DFT results

* Ca$_{3}$Mg$_{2}$Al$_{7}$ (100) surface [#12], 4.6 Å thick film: HSE (remark: doubtful: it includes the strain energy of another functional's geometry) surface energy 0.86 J m⁻²
* MgLa2Ir3Ge4 [C222], Pb substituting for Ge (site 1 of 3), 1 in 12: GGA-PBEsol substitution energy E$_{sub}$ 1.87 eV
* TaWMoP$_{3}$ [#146], substitutional Cr on the W site (Cr$_{\mathrm{W}}$), 1 of 4 replaced: r²SCAN cell length a 5.635 Å, unit-cell parameter c 9.636 Å, average bond length at the dopant site (6 nearest neighbors) 2.418 Å, atomic volume change ΔΩ/Ω$_{0}$ -1.012 %
* HfNi$_{4}$Au [#216], neutral Ni vacancy (V$_{\mathrm{Ni}}$), 24-atom supercell: r²SCAN N(E) within ~0.4 eV of E$_{F}$ 0.768 states/eV per atom
* Ti$_{2}$Mo$_{3}$Si$_{4}$ [#14], substitutional Sb on the Si site (Sb$_{\mathrm{Si}}$) (next to 4 Mo, 1 Si and 4 Ti), 1 of 16 replaced: HSE N(E) within ~0.4 eV of E$_{F}$ 0.489 states/eV per atom
* AgCu2Al2 [P4/mbm], (100) surface, 10.7 Å film: OFR2 N(E) within ~0.2 eV of E$_{F}$ 0.237 states/eV per atom
* CrMnAs [#129]: HSE N(E) within ~0.4 eV of E$_{F}$ 0.070 states/eV per atom, maximum local spin moment 4.432 μ_B [measured: CrMnAs (Cu2Sb type, P4/nmm): ordered moment 3.14 μB (for Mn, M(II) site, mainly Mn)]
* Ir2CoAl, (11-20) film, about 8 Å thick, with Zn for the outermost Al: r²SCAN N(E) within ~0.2 eV of E$_{F}$ 0.784 states/eV per atom, spin polarisation of the electronic states near the Fermi level -8.94 %, maximum local spin moment 2.024 μ_B
* MnNi$_{2}$Al$_{3}$ (110) surface [#123], 5.9 Å thick film: GGA-PBEsol avg. NN distance r$_{NN}$ 2.444 Å, slab thickness d between the centres of the outermost atoms 4.317 Å, smallest interatomic separation 2.377 Å
* Fe5Sn [C2/m], (110) surface, 14.2 Å film: HSE12s (remark: doubtful: it includes the strain energy of another functional's geometry) surface energy 1.61 J m⁻²
* stannite copper cadmium tin selenide, substitutional Ir on the Cu site (Ir$_{\mathrm{Cu}}$), 1 of 8 replaced: WC (remark: doubtful: the moment doesn't fit the electron count, so bands are partly filled on this k-mesh) total spin magnetic moment of the cell 0.623 μ_B, maximum local spin moment 0.265 μ_B
* Si$_{5}$GeC$_{2}$Sn$_{2}$ [#8]: rSCAN (remark: doubtful: it includes the strain energy of another functional's geometry) mixing energy relative to Si$_{5}$Ge$_{3}$Sn$_{2}$ and Si$_{5}$C$_{3}$Sn$_{2}$ in the Cm structure 4.129 meV/atom
* SrCaLaFe3O9 [P3m1]: GGA-PBEsol (remark: doubtful: the cell and its end members may not have kept one structure) mixing energy relative to Sr$_{2}$LaFe$_{3}$O$_{9}$ and Ca$_{2}$LaFe$_{3}$O$_{9}$ in the P-3m1 structure 1.023 meV/atom
* calcium zirconate (CaZrO$_{3}$) [#161], (11-20)-oriented surface, 11.3 Å thick film: WC valence band maximum below the vacuum level 5.95 eV
* vanadium(III) chloride (VCl$_{3}$) [#162], isolated sheet, layer count 2: r2SCAN+D3(BJ) cleavage energy 0.23 J m⁻²
* SrCaSeS3 [Aem2]: SevenNet-l3i5 (machine-learned potential) ΔH$_{f}$ -1.34 eV per atom
* β-potassium borohydride: LAK (remark: doubtful: it includes the strain energy of another functional's geometry) ΔH$_{f}$ -0.49 eV per atom [measured: KBH4 (Fm-3m): formation enthalpy -54.4 kcal/mol (298 K, solution calorimetry)]
* PdCu4In [F-43m], Ga substituting for In, 1 in 4: r2SCAN+SOC N(E) within ~0.4 eV of E$_{F}$ 0.352 states/eV per atom
* LaScNi4 [F-43m], Zr substituting for Sc, 1 in 4: GGA-PBEsol substitution energy E$_{sub}$ 0.59 eV
* HfAsO$_{4}$F [#12], substitutional Cl on the O site (Cl$_{\mathrm{O}}$) (site 1 of 3), 1 of 16 replaced: r²SCAN substitution energy E$_{sub}$ 3.02 eV
* BiInSe$_{3}$ (010) surface [#62], 6.1 Å thick film: HSE calculated bandgap 2.24 eV [measured: BiInSe3 (alloy, R-3m): band gap 0.85 eV (film, optical)]
* Co$_{2}$Al$_{5}$ [#194], substitutional Cu on the Al site (Cu$_{\mathrm{Al}}$) (next to 6 Al and 6 Co), 1 of 20 replaced: DFT-LDA N(E) within ~0.4 eV of E$_{F}$ 0.388 states/eV per atom
* TaCuGa2 [P4/mmm], Hg substituting for Ga, 1 in 16: r²SCAN cell length a 3.939 Å, unit-cell parameter c 3.803 Å, average bond length at the dopant site (12 nearest neighbors) 2.799 Å, atomic volume change ΔΩ/Ω$_{0}$ 1.380 %
* Sr$_{2}$Cu$_{4}$GeP$_{3}$ [#115], neutral Cu vacancy (V$_{\mathrm{Cu}}$) (site 2 of 3), relative to the pure elements, supercell of 40 atoms: GGA-PBEsol E$_{f}$ 0.92 eV